Simulation summary

formula, space group, case, theory, calculated band gap [eV], expt.
Pd7ZnSb2As2 (100), I4/mmm, 8.0 Å film, PBEsol, 0.00, -
NaScTi2O6, R3, -, WC, 3.20, -
LiCl (11-20), P63/mmc, 10.6 Å film, PBEsol+D3(BJ), 5.92, "bulk LiCl (NaCl structure, Fm-3m): band gap = 9.5 eV (approximate value)"
TiPd7Cu4, P-3m1, -, BEEF-vdW, 0.00, -
LaNbPO, P4/nmm, -, HISS, 0.00, -
EuIn2Ir4Ge4 (100), I-42m, 10.4 Å film, PBEsol, 0.00, bulk EuIn2Ir4Ge4 (I-42m): band gap = 0.26 eV (optical)
Mg3ZrTa2Zn3Sn3, P-1, -, PBEsol, 0.00, -
Mg2CeSi2, P4/mmm, -, HSE06, 0.00, -